First-principles data

Within DFT-PBE, a substitutional Ru impurity at the Fe site in C15 Fe$_2$Lu (space group Fd$\bar{3}$m) (sublattice concentration 1/16) is found to have an electronic DOS in a window of about ±0.4 eV centered on the Fermi energy of 0.927 states/eV per atom, a spin polarization ratio near the Fermi energy of -10.56 %, a total magnetic moment per cell of 24.05 μ_B and a largest on-site spin moment of 1.908 μ_B.
a (11$\bar{2}$0)-oriented ordered Ca$_{0.5}$Ba$_{0.5}$S surface (space group R$\bar{3}$m) (thickness t = 8.5 Å) was studied in HSE06@PBE, where its calculated bandgap equals 3.23 eV.
ordered Sb$_2$Se$_{1.5}$Te$_{1.5}$ (space group P$\bar{1}$) was studied in DFT-PBEsol, where its unit-cell edge length a equals 4.147 Å, its cell parameter along the b axis equals 7.187 Å and its c-axis length equals 9.960 Å.
GaSb was studied in DFT-PBEsol (remark: doubtful: the k-mesh, or the interpolation on it, may be too coarse), where its VRH shear modulus G equals 27.00 GPa, its E$_{VRH}$ equals 68.15 GPa, its elastic constant C$_{11}$ equals 75.44 GPa, its elastic constant C$_{12}$ equals 33.91 GPa, its elastic constant C$_{44}$ equals 32.18 GPa and its Poisson's ratio ν$_H$ in the Hill approximation equals 0.262. As measured, it has a shear modulus of 34.2 GPa (isotropic average of measured elastic constants), a Young's modulus of 76 GPa (cubic, 298 K), a C11 of 90.89 GPa (zinc blende), a C12 of 40.23 GPa (cubic), a C44 of 43.2 GPa (cubic) and a Poisson's ratio of 0.248 (isotropic average of measured elastic constants).
The (010) surface of Ta2NbCN2 (space group Amm2) (4.6 Å film) was studied in DFT-PBE, where its mean nearest-neighbour (NN) spacing equals 2.011 Å, its vertical distance between the film's topmost and bottommost nuclei equals 3.714 Å and its smallest interatomic separation equals 1.975 Å.
YTaO4 (space group P2/c) was studied in DFT (LDA), where its unit-cell edge length a equals 5.047 Å, its cell parameter along the b axis equals 5.334 Å, its c-axis length equals 5.227 Å, its mass per unit volume equals 7.929 g cm⁻³, its mean nearest-neighbour (NN) spacing equals 1.956 Å and its β (conventional cell) equals 96.44 degrees. Experimentally, it has a = 5.11, c = 5.292 Å (XRD, on the paper's own axes). Experimentally, YTaO4 (M' monoclinic, P2/c) has a density of 7.55 g/cm³ (lightly doped phosphor).
a (110)-oriented 3C-SiC surface (slab thickness 7.7 Å, H-passivated) was studied in DFT-PBE, where its ionization energy equals 5.13 eV.
Ga3PSb2 (space group Imm2) was studied in SCAN (remark: doubtful: so small a gap may close between the k-points), where its calculated bandgap equals 0.02 eV.